DFT results

We ran r2SCAN on W3Ge (P4/mmm) and found that its volume per atom is 15.5 A^3/atom. When IrLa2I2 (Amm2) (non-spin-polarized) is calculated with r2SCAN, the volume per atom is 40.6 A^3/atom. We ran r2SCAN+rVV10 on manganese(IV) oxide (Pnma) and found that its maximum atomic magnetic moment μ_max is 2.45 μ_B, its net magnetization is 0.00 T and its ferromagnetic stabilization energy relative to the lowest competing magnetic order is -54 meV per magnetic atom. As measured, MnO2 (rutile, P42/mnm) has an ordered moment of 2.34 μB (for Mn, neutron scattering). When the (11-1) surface of Y4Ga2O9 (P21/c) is calculated with r2SCAN, the E_surf is 1.24 J/m². We ran r2SCAN on Sr4GeTe2 (I-42d) and found that its D_calc is 4.66 g/cc, its formation energy ΔEcp relative to the most competing phases is 45 meV atom⁻¹ and its E_coh per atom is 3.63 eV per atom. We ran r2SCAN on Hf2N2Te (P-3m1) (remark: with most of the surface rearranged) and found that its weighted surface energy γ̄ (Wulff shape) is 0.72 J/m², its fractional area of the dominant set of symmetry-equivalent faces on the Wulff polyhedron is 65 %, its ECS flatness is 1.2, its crystal elongation from the Wulff construction is 1, its particle sphericity from the Wulff construction is 0.86 and its energy of formation for a particle 5 nanometres in size is -1.529 eV per atom. We ran r2SCAN on the InBe2Si2N5(101) surface (C2) and found that its ionization potential is 5.54 eV. We ran r2SCAN on MgCu2-type Al2Gd and found that its maximum atomic magnetic moment μ_max is 7.34 μ_B, its net magnetization is 1.44 T, its absolute DOS spin polarization at EF is 11 % and its ferromagnetic stabilization energy relative to the lowest competing magnetic order is 21 meV per magnetic atom. Measurements on Al2Gd (Fd-3m) find a saturation moment per atom of 2.33 μB (C15). We ran r2SCAN on In2Sc2BaO (P4/mmm) and found that its volume per atom is 23.9 A^3/atom. When Mn4Sb2O9 (P-1) is calculated with r2SCAN+U, the theoretical bandgap is 0.82 eV. When SnBa4Te5 (I4) is calculated with HSE06, the ΔHf is -1.67 eV per atom. We ran r2SCAN on the CrAlCaO4(101) surface (Pnma) and found that its E_surf is 1.77 J/m². We ran G0W0 from r2SCAN (with r2SCAN's spin-orbit coupling added) on GaZnAgTe3 (Cm) and found that its theoretical direct QP gap (G₀W₀+SOC) is 1.00 eV and its theoretical difference between the direct and fundamental band gaps (G0W0+SOC) is 0.00 eV. We ran r2SCAN on PaCu2RbS4 (C2/m) and found that its total magnetic moment per atom is 0.00 μ_B/atom. We ran r2SCAN on Ca3Si2B15 (Cmmm) and found that its volume per atom is 11.4 A^3/atom. We ran HSE06+D3 on Bi2O7Se2 (P-1) and found that its total magnetic moment per atom is 0.00 μ_B/atom. We ran r2SCAN+rVV10 on the AlMg3CuTe5(10-1) surface (P1) and found that its E_surf is 0.56 J/m². When Pr7O8Te2 (I4mm) is calculated with r2SCAN+D4, the D_calc is 6.09 g/cc, the formation energy ΔEcp relative to the most competing phases is 107 meV atom⁻¹ and the DOS at the Fermi level is 0.14 per eV per atom. We ran r2SCAN on BaSr2Sc6Zr6Sb6S3 (Pmmn) and found that its total magnetic moment per atom is 0.00 μ_B/atom. We ran r2SCAN on the Ta2Hf3ScBaSb3S18(0001) surface (P321) (remark: may be polar) and found that its E_surf is 0.23 J/m². We ran HSE06+MBD-FI (on r2SCAN+rVV10's structures) on Sn2OHCl2F3 (P1) (scheme: MBD-FI, parts: layers) and found that its interlayer binding energy (HSE06+MBD-FI) is 28.4 meV/Å². We ran r2SCAN+rVV10 on the NaCl-type tin(II) selenide(311) surface and found that its E_surf is 0.35 J/m². We ran r2SCAN on Sn2Hf11N10 (P-6m2) and found that its volume per atom is 13.1 A^3/atom. We ran HSE06 on HgK2SiTe4 (I-42m) and found that its theoretical Eg^dir is 1.48 eV and its theoretical band gap including spin-orbit coupling is 1.23 eV. We ran r2SCAN on Rh6La7 (P63/m) and found that its K0 is 61 GPa. When the Tm3NdS6(10-1) surface (P21/m) is calculated with r2SCAN, the E_surf is 0.82 J/m². We ran r2SCAN on Ta8N13 (C2/m) and found that its volume per atom is 12.8 A^3/atom. We ran r2SCAN+rVV10 on Rb4Y2CdHfO8 (P312) and found that its D_calc is 6.03 g/cc, its formation energy ΔEcp relative to the most competing phases is 10 meV atom⁻¹ and its E_coh per atom is 5.37 eV per atom. We ran r2SCAN on ScGeSe (P4/nmm) and found that its volume per atom is 19.6 A^3/atom. We ran r2SCAN on the Ru2Pb2O7 pyrochlore(211) surface and found that its E_surf is 0.89 J/m². We ran r2SCAN+rVV10 on the Ag2Ca5Sb(105) surface (I4/mcm) and found that its E_surf is 0.73 J/m². We ran r2SCAN on TaO2F (P3121) and found that its shear modulus of elasticity is 76 GPa and its Young's modulus is 190 GPa.